1. NaLiTaNbO$_6$ (R3, No. 146), +1% biaxial strain in the (10-10) plane: PET-OMAD-S (machine-learned potential) volume per atom 11 Å3/atom
2. CaMgF$_4$ (Cmmm, No. 65): LDA volume per atom 13 Å3/atom
3. BaTe$_3$ (P$\bar{4}$2$_1$m, No. 113), +2.4% uniaxial strain along [100]: PBE E$_{strain}$ 1.510 meV/atom, uniaxial stress (+ tensile, − compressive) 0.554 GPa
4. Ge2SiN4 (Imma): PBEsol largest Ge–ligand distance in the first coordination shell 1.991 Å
5. 3R-MoSSe (R3m, No. 160), -3% biaxial strain in the (0001) plane: LDA calculated band gap 0.7 eV [experimental value: MoSSe (P3m1): optical gap 1.78 eV (film, 1 layer, 0 K, photoluminescence of the neutral exciton)]
6. CoNiB2 (Amm2): PBEsol a-axis length 2.974 Å, lattice constant b 2.875 Å, length of lattice vector c 7.206 Å, mass per unit volume 7.507 g/cc, average distance from each atom to its closest neighbor 1.930 Å, shortest center-to-vertex distance in the B coordination polyhedron 1.805 Å
7. fcc Cu: r2SCAN+rVV10 electronic DOS in a window of about ±0.2 eV centered on the Fermi energy 0.282 states/eV per atom, mean Fermi velocity ⟨v$_F$⟩ 11.53 10⁵ m/s
8. MgCd$_2$ZnSe$_4$ (I$\bar{4}$, No. 82): PET-OMat-S (machine-learned potential) ΔE$_f$ -0.8 eV atom⁻¹
9. Ga$_2$AlP$_3$ (P3m1, No. 156), +2% uniaxial strain along [0001], other dimensions held: GW (G₀W₀@PBE) calculated lowest direct bandgap 2.596 eV
10. tetragonal CsAuI$_3$ (I4/mmm, No. 139): PBE0@PBE calculated lowest direct bandgap 1.735 eV [experimental value: band gap 1.31 eV]
11. GeTi$_2$O$_6$ (C222, No. 21): PBEsol ΔE$_f$ -2.5 eV atom⁻¹
12. ZnCdSn$_2$O$_6$ (Cm, No. 8), -0.75% uniaxial strain along [001]: PBE volume per atom 14 Å3/atom